Computed values

| formula | symmetry | system | lab value | functional | remark | result |
|---|---|---|---|---|---|---|
| InN | R3m | - | InN (P63mc): volume = 15.39 Å³/atom (diffraction) | DFT (PBEsol) | - | cell volume per atom 15.5 Å³/atom |
| Zr2TaNbGe2 | Immm | - | - | PET-OMat-S (machine-learned potential) | - | lowest optical phonon frequency at Γ (imaginary shown as negative) 108.5 1/cm |
| Li2RaSiSe4 | I-42m | - | - | r2SCAN meta-GGA | - | ρ 4.605 g/cm³; average nearest-neighbor distance ⟨dNN⟩ 2.517 Å; unit-cell edge length a 7.003 Å; c lattice constant 8.585 Å; ⟨d⟩ from the Si site to its 4 NNs 2.281 Å |
| PbGe3 | P-4m2 | on the lattice of SnGe3 | - | HSE06 hybrid DFT | - | density of states within about 0.2 eV of the Fermi energy 0.035 states/eV per atom |
| W2NiAl3 | R-3m | -1.5% uniaxial strain along [0001] | - | HSE06 hybrid DFT | - | density of states within about 0.2 eV of the Fermi energy 0.285 states/eV per atom; E(ε) − E(0) 4.351 meV per atom; uniaxial tensile stress (negative in compression) -6.922 GPa |
| Co2FeSi | Fm-3m | - | - | HSEsol | - | cell volume per atom 10.8 Å³/atom |
| AgInSiS4 | I-4 | - | - | DFT (PBEsol) | without LO-TO splitting | highest Γ-point phonon frequency 501 1/cm |
| Na2PbBr4 | Cmmm | - | - | DFT (PBEsol) | - | shear sound speed (polycrystalline) 1.312 km/s; ΘD (elastic) 138.1 K |
| NiGaO3 | P6_3/mmc | - | - | HSEsol | - | cell volume per atom 9.7 Å³/atom |
| Sn3TeSe5 | R3 | -1.5% biaxial strain in the (0001) plane | - | r²SCAN+rVV10 | - | unit-cell edge length a 6.612 Å; c lattice constant 19.27 Å; ρ 5.999 g/cm³; average nearest-neighbor distance ⟨dNN⟩ 2.718 Å; shortest Sn nearest-neighbour distance 2.696 Å; maximum distance from Sn to its first-shell neighbors 2.885 Å |
| PbSbO2I | I4mm | - | PbSbO2I (alloy, I4/mmm): band gap = 2.48 eV (UV/Vis diffuse reflectance) | DFT-LDA | - | calculated VBM–CBM gap 1.28 eV |
| Fe7Al2 | P-3m1 | +2.4% biaxial strain in the (0001) plane | - | DFT (PBEsol) | - | cell volume per atom 11.8 Å³/atom |
| MgTiRuIr | F-43m | +2% biaxial strain in the (111) plane, other dimensions held | - | LDA+SOC | - | density of states within about 0.2 eV of the Fermi energy 0.757 states/eV per atom; mean magnitude of the group velocity on the Fermi surface 3.990 10⁵ m/s |
| Ca2CuAuN | P4/mmm | - | - | OFR2 | - | cell volume per atom 18.0 Å³/atom |
| KCa2InBr6 | R3 | - | - | MACE-MPA-0 (machine-learned potential) | - | cell volume per atom 36.2 Å³/atom |
| Sc3AsS2Se4 | Cm | - | - | r²SCAN+D3(BJ) | - | ρ 4.320 g/cm³; average nearest-neighbor distance ⟨dNN⟩ 2.538 Å; unit-cell edge length a 18.59 Å; unit-cell parameter b 3.744 Å; c lattice constant 6.556 Å; ∠(a, c) of the conventional cell 96.61 ° |